DFT results

Crystal	Symmetry	Case	Functional	Remark	Calculated bandgap [eV]	experiment
Te3O5Se4	Amm2	-	HSE06	-	0.00	-
WSSe	P6̄m2	using the ReSSe cell parameters	vdW-DF	-	0.92	WSSe (P3m1): optical gap 1.9 eV (film, 1 layer, 0 K, photoluminescence)
GeCSi6	R3	-1% biaxial strain in the (0001) plane	GFN1-xTB (tight binding)	-	0.00	-
4H-SiC	P6₃mc	-	HSE06	-	3.19	band gap 3.26 eV (4H polytype)
ordered Ge₀.₅Sn₂.₅N₄	F4̄3m	uniaxial strain ε = +3% along [001]	HSE06@PBE	-	1.20	-
1T-PtSe₂	-	biaxially strained by +3% in the (0001) plane, cell otherwise fixed	LDA	-	0.00	PtSe2 (1T, P-3m1): band gap 0.62 eV (film, bilayer, scanning tunneling spectroscopy)
BiSbS₃	C2	-	PBEsol	-	0.71	-
ordered Ga₀.₅Al₀.₅N	P3m1	using the InAlN₂ cell parameters	GW (G0W0 from PBE)	-	2.24	-
MoSe₂	-	two-dimensional (2D) nanosheet, in-plane uniaxial ε = +0.5%, ⊥ shortest lattice translation	HSE06	-	2.04	-
NaCo₅O₃F₅	Cm	uniaxial strain ε = +3% along [010]	PBE	not the ground state; doubtful: the gap is so narrow that the bands may be crossed or inverted	0.06	-
LaYAl₂O₆	R32	-	PW91	-	4.59	-
cubic ZnSe	-	-	HSE06@PBE	-	2.11	band gap 2.7 eV (zincblende, 298 K)
Rb₂PtC₂	P3̄m1	using the K₂PtC₂ cell parameters	HSE06@PBE	-	2.07	-
Ga₂ScN₃	P6₃mc	-	HSE06	-	3.24	-
AgCuIn	I4mm	under uniaxial strain of +1% in the [001] direction, other dimensions fixed	PBEsol	-	0.00	-
CsInMo2O8	P-3m1	-	PBEsol	-	4.16	-